First-principles data

formula, symmetry, system, experimental value, method, remark, result
perovskite LaTiO3, Pnma, -, -, "r²SCAN+U with the gap of HSE06, with independent particles", -, extinction coefficient κ of the film at a wavelength of 248 nm 0.08; film n at 248 nm 2.43
KTmS2, R-3m, -, -, hybrid DFT (HSE06), 4f levels left out, calculated Eg^dir 4.15 eV
MgZnAl4S8, F-43m, temperature: 300, -, hybrid DFT (HSE06), -, "HSE06 BTE lattice thermal conductivity κL in the best-conducting direction at 300 K 10.07 W m-1 K-1; mean lattice contribution to the thermal conductivity at 300 K with all elements monoisotopic (Boltzmann equation, HSE06) 10.17 W m-1 K-1; fraction of the scattering of heat-carrying phonons arising from four-phonon (4ph) processes in an HSE06 Boltzmann transport calculation at 300 K 3.5 %; thermal-conductivity-weighted median phonon mean free path at 300 K from HSE06 BTE calculations 102.2 nm; lattice thermal conductivity along the a axis at 300 K from the Boltzmann transport equation with HSE06 10.07 W m-1 K-1; κph,b (300 K, HSE06 BTE) 10.07 W m-1 K-1"
PbPtS3, Pnma, "temperature: 600, bands: hse06, carriers: electrons, doping: 19", -, phonons at Γ and the response to a field (r²SCAN+rVV10), -, DC dielectric constant specified in the AMSET settings 26.9; effective polar-mode energy Epo 14 meV
Ta2CAs, P6_3/mmc, -, -, DFT (r2SCAN), -, ΔEf -0.67 eV/atom
BaLaAuTe3, Pnma, temperature: 300, -, "Boltzmann equation in PET-MAD, on a structure that the potential relaxed and DFT didn't", -, "mean lattice thermal conductivity κL at 300 K (BTE, machine learning potential) 0.42 W m-1 K-1; κph at 300 K along the most thermally conductive direction, from the BTE using a machine learning potential (MLP) 0.59 W m-1 K-1; κL along the lowest-κ direction at 300 K (MLIP, BTE) 0.29 W m-1 K-1; ratio of maximum to minimum directional lattice thermal conductivity at 300 K from the Boltzmann transport equation with a machine learning interatomic potential 2.04; directionally averaged lattice thermal conductivity κL of the isotopically pure crystal at 300 K from the phonon BTE with an ML potential 0.42 W m-1 K-1; MLIP-predicted mean relative line width of the phonon modes at 300 K from the Peierls-Boltzmann equation 7.73 %"
YAlO3, P6_3cm, -, -, DFT (r2SCAN), -, shear modulus 93 GPa; modulus of elasticity in tension 238 GPa
LaNiO3, R-3c, -, "bulk modulus = 188 GPa (powder, room-temperature measurement)", DFT (r2SCAN), -, compression modulus 186 GPa
CuMg3O4, I4/mmm, -, -, r²SCAN+U+rVV10, -, site magnetic moment (max.) 0.63 μB; μ0M 0.00 T; FM stabilisation energy against the most favourable competing order -122 meV per magnetic atom
AgMgAuSiTe4, I-4, temperature: 300, -, Boltzmann equation in r²SCAN+rVV10, -, r2SCAN BTE mode-averaged phonon linewidth normalized by frequency at 300 K 14.66 %
Li2Lu2Y4N7, R3m, -, -, DFT (r2SCAN), -, compression modulus 150 GPa
KPrCd2S4, P-3m1, carriers: electrons, -, "PBEsol, with HSE06's band energies", -, "relative contribution of acoustic phonons to the resistivity for conduction electrons, to the nearest 5 per cent 0.00 %; electron density-of-states effective mass (HSE06) 0.24 m₀"
HfGeO4, I4_1/amd, -, -, DFT (r2SCAN), -, crystal density 7.52 g/cc; formation energy with respect to competing phases 20 meV/atom; cohesive energy 6.41 eV/atom
PtTe4, P4/m, (100) surface, -, r²SCAN+rVV10, -, specific surface energy 0.22 J/m^2
V2S5(010) surface, P1, -, -, DFT (r2SCAN), -, specific surface energy 0.22 J/m^2
Cu2MoO4, P2/c, "temperature: 900, bands: hse06, doping: 19", -, "Boltzmann transport with scattering in proportion to the density of states (r²SCAN's bands fitted to HSE06's, with spin-orbit coupling)", -, "n-type Seebeck coefficient S (10¹⁹ cm⁻³, 900 K, DOS-proportional scattering) -592 uV/K; Seebeck coefficient at 900 K and a hole concentration of 10¹⁹ cm⁻³ (scattering rate proportional to the DOS) 618 uV/K"
Ti6B2C3O2, R-3m, -, -, "phonons alone in r²SCAN, at 300 K", -, electron MFP at 300 K from r²SCAN 9.3 nm
Ca3(BO3)2, Pnnm, -, -, hybrid DFT (HSE06), -, calculated Eg^dir 6.20 eV
Zr2CO, I41/amd, -, -, DFT (r2SCAN), -, net spin moment 0.00 μB/atom
Ca6CBi2, P4/mmm, -, -, DFT (r2SCAN), -, compression modulus 37 GPa
Li5MgPd3GeSb2, Imm2, -, -, r²SCAN+rVV10, -, variation of reflectance R with polarisation at 633 nm 13 points; redness minus yellowness (a* − b*) 61
LiAgCo2O4, P6_3/mmc, -, -, r²SCAN+U, -, ΔEf -1.31 eV/atom
PbSnS2, P2_1/m, -, -, r²SCAN+rVV10, -, shear modulus 20 GPa; modulus of elasticity in tension 51 GPa
MnTiSiO5, C2/c, -, -, r²SCAN+U, -, ΔEf -2.91 eV/atom
BeGeN2, P41212, -, -, phonons at Γ and the response to a field (r²SCAN), -, DC dielectric constant specified in the AMSET settings 9.1; effective polar-mode energy Epo 99 meV
Ca2Y3Zn2N5, I4/mmm, -, -, DFT (r2SCAN), -, hyperbolic bandwidth 0.34 eV; chroma C* 6; CIELAB lightness 54; CIELAB a* 0.00; yellowness (b*) -6; minimum plasma energy over polarizations 0.84 eV
RaSc2O4, Pnma, -, -, DFT (r2SCAN), -, ΔEf -3.44 eV/atom
WMoS4, R3m, -, -, r²SCAN+rVV10, -, net spin moment 0.00 μB/atom
LiCuO2, P6_3/m, -, -, r²SCAN+U, -, shear modulus 14 GPa; modulus of elasticity in tension 37 GPa
BaMnFeF7, P2_1/c, -, -, r²SCAN+U, -, shear modulus 21 GPa; modulus of elasticity in tension 56 GPa
Hf2Ni2Sn(210) surface, P4_2/mnm, nonmagnetic calculation, -, DFT (r2SCAN), -, specific surface energy 1.98 J/m^2
AgCuB2Se4, P222_1, "temperature: 900, bands: hse06, doping: 19", -, "Boltzmann transport at a constant relaxation time (r²SCAN's bands fitted to HSE06's, with spin-orbit coupling)", -, "CRTA Seebeck coefficient α at 900 K for 10¹⁹ cm⁻³ electron doping -349 uV/K; m*_cond (10¹⁹ electrons/cm³, 900 K) 0.50 m₀; Fermi surface complexity factor at an electron concentration of 10¹⁹ cm⁻³ and 900 K 1.0; peak thermoelectric power factor (PF) for electrons at 900 K with a constant relaxation time of 10 fs 38.4 μW/(cm K²); (S²σ)_max for electron doping along the highest-PF axis (CRTA, τ = 10 fs, T = 900 K) 53.6 μW/(cm K²); peak σS² along the most favorable axis relative to σS² along the least favorable axis at equal n-type doping (900 K) 2.1"